{"compound": "trigonal Na₂VCl₆", "space_group": "P-3", "method": "r2SCAN+rVV10", "remark": "the magnetic order is undecided", "magnetic moment [μB/atom]": 0.11}
{"compound": "hexagonal Hf₃Ni₃Pt₉In", "space_group": "P-6m2", "method": "r²SCAN", "volume per atom [Å³ per atom]": 15.3}
{"compound": "zinc-blende InP", "space_group": "F-43m", "method": "HSE", "enthalpy of formation [eV atom⁻¹]": -0.34, "observed": "formation enthalpy = -75 kJ/mol (298 K, thermochemical tables)"}
{"compound": "rhombohedral NiInRh₂O₆", "space_group": "R3", "method": "r²SCAN", "magnetic moment [μB/atom]": 0.10}
{"compound": "orthorhombic Pd₉Au₂Hg₂InSb₂", "space_group": "Amm2", "system": "(001) surface plane", "method": "RPBE", "RPBE-calculated oxygen adsorption energy ΔE_O* [eV]": 2.88}
{"compound": "HfNb3Se2", "space_group": "C2/m", "method": "r2SCAN+rVV10", "shear modulus of elasticity [GPa]": 58, "Young's modulus [GPa]": 149}
{"compound": "trigonal Dy₇As₃Se₆", "space_group": "P-31m", "method": "r²SCAN", "shear modulus of elasticity [GPa]": 38, "Young's modulus [GPa]": 94}
{"compound": "orthorhombic MgB₂C₂", "space_group": "Cmce", "system": "hydrogen at an interstitial site", "method": "r²SCAN", "binding energy Eb of one inserted H atom [eV]": -1.44, "change in cell volume induced by one extra hydrogen atom [Å³]": 0.8, "ΔM_tot of the cell on adding one H atom [μ_B]": 0.81}